Simulation summary

Au4 B1 Ni2 Ti2 [I4/mmm] by HISS → volume 15.1 Å³/atom
Ag1 Au2 C6 Na3 [C2/m] by r2SCAN → volume 18.1 Å³/atom
Al1 Fe1 O6 Sr2 [Fm-3m] by LDA (remark: not the ground state) → volume 10.3 Å³/atom
Rb3Cl2Br [P-3m1] by PBEsol → volume 36.6 Å³/atom
double perovskite strontium aluminum tantalate [Fm-3m] by AM05 → volume 11.8 Å³/atom
C1 Hf2 N4 W3 [P3m1] by PET-OMat-S (machine-learned potential) → volume 11.0 Å³/atom
Al1 Ga3 N1 P2 Sb1 [Pmm2] by MACE-MPA-0 (machine-learned potential) → volume 19.4 Å³/atom
K3 S2 Sc3 Se1 Te3 [Cm] by PBEsol → volume 27.0 Å³/atom
manganese antimonate [P-31m] by HISS → volume 12.0 Å³/atom; vs measured: volume = 12.16 Å³/atom (298 K, diffraction)
C2 Hf3 N2 V1 [P4mm] by BEEF-vdW (remark: doubtful: the cell isn't fully relaxed) → volume 11.5 Å³/atom
zirconium disulfide [R-3m] by PET-OMAD-S+D3(BJ) (machine-learned potential) → volume 20.6 Å³/atom
Zr3Co2In3 [P-62m] by HSE06 → volume 18.6 Å³/atom
As2 Pt1 Sr1 [P2/m] by OFR2 → volume 23.1 Å³/atom
Au1 Ni1 Ti2 [P4mm], +2.4% biaxial strain parallel to (100) by MACE-MPA-0 (machine-learned potential) → volume 15.6 Å³/atom
ordered In0.5Al0.5P [P3m1], external pressure of 1 GPa by mBEEF → volume 22.7 Å³/atom
Ba1 Nb1 O6 Ta1 [Cm], under uniaxial strain of +0.75% in the [001] direction by PET-MAD-S 1.6+D3(BJ) (machine-learned potential) → volume 15.6 Å³/atom
Cd6ZnS2Se5 [R3m] by PBE0 → volume 27.0 Å³/atom
distrontium cuprate [Immm], +1% biaxial strain parallel to (010) by LDA → volume 14.0 Å³/atom; vs measured: unstrained Sr2CuO3 (Immm): volume = 14.54 Å³/atom (diffraction)
Hf1 Mo1 Pt1 Zr1 [P4mm] by r2SCAN → volume 18.2 Å³/atom
Ba2 Ga3 Sr1 [P-1] by SOGGA11 → volume 43.7 Å³/atom
Zr2NiZn [P4/mmm] by r2SCAN → volume 17.3 Å³/atom
Au1 Lu1 O2 [P6_3/mmc] by r2SCAN → volume 15.6 Å³/atom
Cu7 Pd1 [Fm-3m] by HSE06 → volume 12.4 Å³/atom
C1 Mo1 N1 Ti1 [P2/m] by PBEsol → volume 9.7 Å³/atom
In2Al2N3Sb [Pm] by SOGGA11 → volume 16.7 Å³/atom
K2PdO2 [Immm] by PET-OMAD-S (machine-learned potential) → volume 15.9 Å³/atom
rutile vanadium dioxide, external pressure of 4.5 GPa by PBEsol → volume 9.4 Å³/atom; vs measured: VO2 (P42/mnm) at ambient pressure: volume = 9.77 Å³/atom (diffraction)
ordered CaS0.5Se0.5 [R-3m], under uniaxial strain of +0.75% in the [0001] direction by r2SCAN → volume 24.8 Å³/atom
rubidium silver bismuth chloride [Fm-3m] by PET-OMAD-S (machine-learned potential) → volume 30.0 Å³/atom
Al3 B1 Sb4 [R3m], external pressure of 1 GPa by HSE06 → volume 26.1 Å³/atom
S1 Se1 Si1 [I2_12_12_1] by LDA → volume 22.6 Å³/atom
Co3 Hf1 In3 Zn3 Zr2 [Imm2], +0.5% biaxial strain parallel to (001) by PET-MAD-S 1.6 (machine-learned potential) → volume 16.2 Å³/atom